Simulation summary

- HgO6Ta2 [P42/mnm], (001)-plane biaxial strain: +1.5%: r2SCAN volume 13.0 Å³/atom
- Cu2Mo2Nb3 [R3m], at 3 GPa: r2SCAN (remark: doubtful: the average over energy may be far from the value at the Fermi level itself, and can even change the other way) density of states within about 0.2 eV of the Fermi level 1.025 states/eV per atom
- Al5As3NP [R3m]: HSE06 formation energy -0.56 eV/atom
- Cd2Ru3O8 [C2/m]: PBEsol magnetic moment 0.01 μB/atom
- H2O3V [C2/c], AFM, alternating (001) planes: LDA largest spin moment on one atom 0.866 μB
- PdTe2 [P-3m1], +2.25% [0001]/[1-100] shear strain: AM05 density of states within about 0.2 eV of the Fermi level 0.501 states/eV per atom, mean Fermi velocity 6.334 10⁵ m/s, energy relative to the unstrained cell 0.669 meV/atom, shear stress 0.507 GPa
- RbY2TlSe4 [P-6m2], +2% biaxial strain in the (11-20) plane, other dimensions held: SG4 hole mass (harmonic mean over directions) 0.596 m_e, energy relative to the unstrained cell 6.428 meV/atom, mean in-plane stress, positive in tension 1.774 GPa
- AsBiY2 [P4/mmm]: MACE-MPA-0 (machine-learned potential) elastic constant C44 29.01 GPa, Poisson's ratio (Hill average) 0.235, longitudinal speed of sound in a polycrystal 4.135 km/s, transverse speed of sound in a polycrystal 2.435 km/s, elastic Debye temperature 263.1 K
- Al4Fe7Ga [P-3m1]: r2SCAN volume 12.6 Å³/atom
- O3RuSr [P21/m]: MACE-MPA-0 (machine-learned potential) (remark: without LO-TO splitting) highest zone-center phonon 675 cm-1
- MoN [P63/mmc], +4.5% [0001]/[11-20] shear strain: AM05 density of states within about 0.2 eV of the Fermi level 0.409 states/eV per atom
- Cl2OZn2 [Fddd]: PBEsol (remark: doubtful) lattice constant b 9.890 Å
- CaCu3Ge3O12Si [R-3]: HSE06 largest spin moment on one atom 0.755 μB
- Ge3In2Te6 [R-3m]: rev-vdW-DF2 density of states within about 0.4 eV of the Fermi level 0.325 states/eV per atom
- As3Sr2Zn2 [C2/m]: r2SCAN formation energy -0.96 eV/atom
- H6MgSr2 [P-3m1], +2% strain along [11-20], no Poisson relaxation: DD-PBE0 computed smallest direct gap 4.427 eV
- Cr2MoN5Nb2 [P1]: HSE06 (remark: doubtful) magnetic moment 0.30 μB/atom
- Au3Cu2La2 [C2/m], at 1 GPa: r2SCAN volume 20.7 Å³/atom
- BiHgNaSr [F-43m], (001) plane strained biaxially by -4.5%, remaining dimensions unchanged: PBEsol (remark: doubtful: the gap is so narrow that the bands may be inverted) hole mass (harmonic mean over directions) 0.123 m_e
- Al5Fe6Mn [Cmmm]: PBEsol reflectance at 589 nm 59.60 %, refractive index at 589 nm 3.188, extinction coefficient at 589 nm 3.745, refractive index at 193 nm 1.932, extinction coefficient at 193 nm 1.907
- AlTi6W5 [Immm], uniaxial strain ∥ [100]: +3%: PBEsol+DMFT largest lasting moment of a d shell in the paramagnet 0.117 μB, largest instantaneous moment of a d shell 1.598 μB, mass enhancement of the quasiparticles 1.070
- Au4Cd3Zr2 [C2/m]: PET-MAD-S 1.6 (machine-learned potential) formation energy -0.39 eV/atom
- Ca2MnO3 [Immm], uniaxial strain ∥ [010]: +3.6%: r²SCAN+rVV10 electron effective mass 1.03 m_e
- BiO4Ta [Cmc21]: r2SCAN computed smallest direct gap 3.518 eV [measured: BiO4Ta (P-1): band gap 3.06 eV (powder, UV-vis diffuse reflectance)]
- F6FeRb [R-3]: r2SCAN shear modulus (Hill average) 9.66 GPa, Young's modulus (Hill average) 24.78 GPa, elastic constant C11 38.35 GPa, elastic constant C12 10.52 GPa, elastic constant C13 6.45 GPa, elastic constant C33 47.24 GPa
- MnGe [P213], -1% biaxial strain in the (111) plane: HSE06 computed band gap 0.00 eV [measured: unstrained MnGe (P213): band gap 0 eV (a metal, no gap)]
- Mo2FeB2 [P4/mbm], +2.4% biaxial strain in the (110) plane: r2SCAN magnetic moment 0.50 μB/atom
- AlAu2GaTi2 [P-4m2]: PBEsol bulk modulus 131 GPa
- Pt [Fm-3m]: r2SCAN density of states within about 0.2 eV of the Fermi level 1.788 states/eV per atom, mean Fermi velocity 4.192 10⁵ m/s, shear modulus (Hill average) 58.11 GPa, Young's modulus (Hill average) 162.4 GPa, elastic constant C11 321.7 GPa, elastic constant C12 236.9 GPa [measured: shear modulus 64 GPa (approximate, depends on sample preparation), Young's modulus 168 GPa (fcc), C11 347 GPa (fcc), C12 250.7 GPa (fcc, 298 K)]
- CGe3Sn8 [P3m1], (0001)-plane biaxial strain: -3%: GFN1-xTB (tight binding) energy relative to the unstrained cell 10.65 meV/atom, mean in-plane stress, positive in tension -1.172 GPa
- HgMg3S4 [P-43m]: HSE06 electron effective mass 0.23 m_e
- AgF2 [Immm], +1.5% biaxial strain in the (010) plane: r²SCAN+D3(BJ) volume 13.8 Å³/atom [measured: unstrained AgF2 (Pbca): volume 13.59 Å³/atom (diffraction)]